Computed values

Hg7Se5Te2 in R3m, #160, +1.5% (0001) biaxial strain; PET-OMAD-S+D3(BJ) (machine-learned potential); elastic strain energy 3.126 meV atom⁻¹; average in-plane stress (tensile positive) 1.139 GPa
MnRhCoSi in F-43m, #216, (001) plane strained biaxially by -3%, remaining dimensions unchanged; DFT-LDA; density of states within about 0.2 eV of the Fermi energy 0.531 states/eV per atom; average band velocity magnitude at EF 3.590 10⁵ m/s; spin polarisation of the electronic states near the Fermi level 0.55 %; highest spin magnetic moment among all atomic sites 3.055 μ_B; MCA energy (positive for easy-axis anisotropy) 0.069 meV atom⁻¹; magnetocrystalline anisotropy energy density (positive for an easy axis) 0.989 MJ/m³
36H-silicon carbide; GGA-PBEsol; volume 10.3 Å³/atom [expt.: volume = 10.33 Å³/atom (diffraction)]
InAl4PSb4 in I-4, #82; r²SCAN; electron effective mass 0.31 m_e
Fe5Co2Pt in I-4m2, #119; MACE-MPA-0 (machine-learned potential) (remark: doubtful: the cells may differ in a second way, such as a distortion that only some of them made, so their differences needn't come from the stated change); volume 12.4 Å³/atom
BaPdRhGe2 in C2, #5; r²SCAN; density of states within about 0.4 eV of the Fermi energy 0.541 states/eV per atom; ΔE vs. I-4m2 order -12.50 meV atom⁻¹
Sr2PI in R-3m, #166, at the lattice parameters of Sr2AsI; HSE; electron effective mass 0.46 m_e
thallium(I) nitrite in P3121, #152, +2.4% (0001) biaxial strain; SG4 (remark: doubtful); directional harmonic mean hole mass ⟨1/mh*⟩⁻¹ 1.646 m_e
Mg2HgZnS4 in I-42m, #121, +1.5% shear deformation between [100] and [001]; HSE; calculated direct gap Eg,dir 2.797 eV; directional harmonic mean hole mass ⟨1/mh*⟩⁻¹ 0.507 m_e; elastic strain energy 0.518 meV atom⁻¹; shear component of the stress tensor 0.487 GPa
ZrSc2Pt3Hg3 in Amm2, on the lattice of ZrSc2Pt3Zn3; r2SCAN+D3(BJ); density of states within about 0.2 eV of the Fermi energy 0.639 states/eV per atom
HfC12 in Fm-3m, #225, at the lattice parameters of HfB12; GGA-PBEsol; reflectance at 589 nm 67.25 %; RI at 589 nm 2.823; extinction coefficient k at 589 nm 4.457; RI at 193 nm 1.674; extinction coefficient k at 193 nm 2.099
PtPdSi2 in Fm-3m, #225; TM; density of states within about 0.2 eV of the Fermi energy 0.299 states/eV per atom; average band velocity magnitude at EF 9.479 10⁵ m/s
tetradymite-type Sb2SeTe2, -1% (11-20) biaxial strain; vdW-DF-cx; volume 30.5 Å³/atom [expt.: unstrained Sb2SeTe2 (R-3m): volume = 30.32 Å³/atom (302 K, diffraction)]
Ge2Bi2S5, atomically thin sheet, at the lattice parameters of Ge2Bi2Se5; HSE12s; ionisation energy 6.34 eV
NiCo2 in Fd-3m, #227, at the lattice parameters of RhCo2; BEEF-vdW; density of states within about 0.2 eV of the Fermi energy 1.534 states/eV per atom; spin polarisation of the electronic states near the Fermi level -80.52 %; Hill shear modulus 59.99 GPa; E_Hill 155.8 GPa; elastic stiffness constant C11 193.8 GPa; elastic stiffness constant C12 96.31 GPa
AuRhSe2 in P63/mmc; N12; volume 21.7 Å³/atom